First-principles data

rev-vdW-DF2 run on FeS3SeW (space group P3m1, No. 156) finished: DOS near EF (about ±0.2 eV) = 0.518 states/eV per atom, spin polarization near the Fermi level = -45.44 %, maximum spin magnetic moment on a single atom = 1.531 μB
rVV10 run on α-germanium(II) selenide (space group Pnma, No. 62), -1% biaxial strain in the (100) plane finished: wavenumber of the lowest-lying optical phonon at the Brillouin zone centre (negative if imaginary) = 22.74 1/cm
hybrid DFT (HSE06) run on 1T-hafnium(IV) sulfide (space group P-3m1, No. 164), +3.38% shear strain between [1-100] and [11-20] finished: calculated band gap = 1.58 eV; vs measured: unstrained HfS2 (P-3m1): band gap = 2.0 eV (indirect)
DFT (PBE) run on N8Nb5Ta2V (space group P3m1, No. 156), at 6 GPa finished: calculated band gap = 0.00 eV
PET-MAD-S 1.6 (machine-learned potential) run on C2PtRb2 (space group P-3m1, No. 164) finished: formation energy = -0.19 eV atom⁻¹
rev-vdW-DF2 run on Ba2NbO6Sc (space group Pmm2, No. 25), +2.4% biaxial strain in the (010) plane finished: harmonic average of the effective mass of holes over crystal directions = 1.821 m0
mBJ run on BaO6PbTi2 (space group P4/mmm, No. 123), on the lattice of BaPbZr2O6 (remark: doubtful) finished: effective mass of electrons = 1.02 m0
DFT (PBE) run on distrontium copper trioxide (space group Immm, No. 71), -0.8% biaxial strain in the (001) plane finished: average volume per atom = 14.8 Å³/atom; vs measured: unstrained Sr2CuO3 (Immm): volume = 14.54 Å³/atom (diffraction)